Calculated properties

We ran DFT (PBEsol) on TiNbSi4 [I4/mmm] and found that its computed band gap is 0.00 eV.
We ran DFT (LDA) on InGa2PAs2 [P3m1] and found that its formation energy is -0.26 eV/atom.
When α-GeSe [Pnma] is calculated with DFT (LDA), the computed band gap is 0.25 eV. Measurements on it find a band gap of 1.0 eV (single crystal, optical absorption).
We ran HSE06@PBE on Cs₂Te₃ [Cmc2₁, orthorhombic] (applied [100]–[010] shear of +0.75%) and found that its computed band gap is 1.09 eV.
When BaSr₂Zr₃O₉ [P4/mmm, tetragonal] is calculated with r2SCAN+rVV10 (remark: doubtful: it includes the strain energy of another functional's geometry), the formation energy is -3.68 eV/atom.
When In₄TeSe₂S [P3m1, trigonal] is calculated with HSE06@PBE, the computed smallest direct gap is 0.748 eV.
We ran DFT (PBE) on NaLaPI [P4/mmm, tetragonal] (remark: without LO-TO splitting) and found that its highest zone-center phonon frequency is 196 cm-1.
When Ga₂AlP₂As [P3m1, trigonal] is calculated with GFN1-xTB (tight binding), the lowest optical phonon at the zone centre (negative if imaginary) is 54.21 cm⁻¹.
When rock-salt ZnO [Fm3̄m, cubic] is calculated with PBE+U, the volume is 10.1 Å³/atom. Experimentally, ZnO (P63mc) has a volume of 11.90 Å³/atom (293 K, diffraction).
When Ca₂ScVO₆ [I4/m, tetragonal] is calculated with DFT (LDA) (remark: doubtful), the hole mass (harmonic mean over directions) is 0.691 m_e.
When an ultrathin sheet of MnBi₂Te₄ is calculated with DFT (PBEsol), the lattice constant a is 4.258 Å, the mean distance to the nearest neighbour is 2.957 Å and the height between the outermost atoms is 10.77 Å.
We ran DFT (PBE) on Ga₂Al₂P₃As [Cm, monoclinic] and found that its computed band gap is 1.23 eV.
When MgPb₂TeO₆ [Fm3̄m, cubic] (+1.5% (001) biaxial strain, out-of-plane dimension fixed) is calculated with DFT (PBEsol) (remark: without LO-TO splitting), the highest zone-center phonon frequency is 729 cm-1. In the lab, unstrained MgPb2TeO6 (Fm-3m) shows a highest zone-centre phonon of 761 cm⁻¹ (powder, Raman).
When HfSn3O8 [Pmmm] (+0.75% shear strain between [100] and [001]) is calculated with HSE06@PBE, the computed band gap is 3.05 eV.
We ran AM05 on TiSiO4 [P63mc] and found that its mean electron effective mass is 2.67 m_e.
We ran SevenNet-0 (machine-learned potential) on Pb2NbZrO6 [P4/mmm] and found that its volume is 14.4 Å³/atom.
We ran DFT (PBEsol) on Ba3Sr3Mn2N6 [P-6] (+3% biaxial strain in the (0001) plane) and found that its strain normal to the (0001) plane is -2.000 %.
We ran PET-OMAD-S (machine-learned potential) on LiMgP [Pnma, orthorhombic] and found that its lowest optical phonon at the zone centre (negative if imaginary) is 133.4 cm⁻¹.
When Au8S [Immm] is calculated with DFT (PBEsol), the formation energy is 0.27 eV/atom.
When an ultrathin sheet of GeSnS₂Se₂ (+2.4% uniaxial strain along the shortest lattice vector, other dimensions fixed) is calculated with GLLB-SC, the hole mass (harmonic mean over directions) is 0.522 m_e.
When cubic BaSnO₃ [Pm3̄m, cubic] is calculated with DFT (PBE), the density is 6.870 g/cm³, the mean distance to the nearest neighbour is 2.268 Å, the lattice constant a is 4.189 Å and the mean distance from the Sn site to its 6 nearest neighbours is 2.094 Å. In experiments on it, the density is 7.24 g/cm³ and a = 4.108 Å (cubic perovskite).
We ran DFT (PBEsol) on NiCuAl [P3m1, trigonal] and found that its resistivity times mean free path, ρλ (mean over directions) is 8.690 10⁻¹⁶ Ω m², its resistivity times mean free path, ρλ (in the basal plane) is 8.977 10⁻¹⁶ Ω m², its resistivity times mean free path, ρλ (along c) is 8.166 10⁻¹⁶ Ω m², its Poisson's ratio (Hill average) is 0.328, its longitudinal speed of sound in a polycrystal is 5.775 km/s and its transverse speed of sound in a polycrystal is 2.923 km/s.
We ran DFT (PBE) on RbKLa₂S₄ [C2/m, monoclinic] (in the RbKHo₂S₄ lattice) and found that its mean distance to the nearest neighbour is 2.923 Å and its mean distance from the La site to its 6 nearest neighbours is 2.845 Å.
We ran DFT (PBE) on NbSiC2 [P-4m2] and found that its density is 4.817 g/cm³, its mean distance to the nearest neighbour is 1.976 Å, its lattice constant a is 3.220 Å, its lattice constant c is 4.820 Å and its mean distance from the Nb site to its 4 nearest neighbours is 2.090 Å.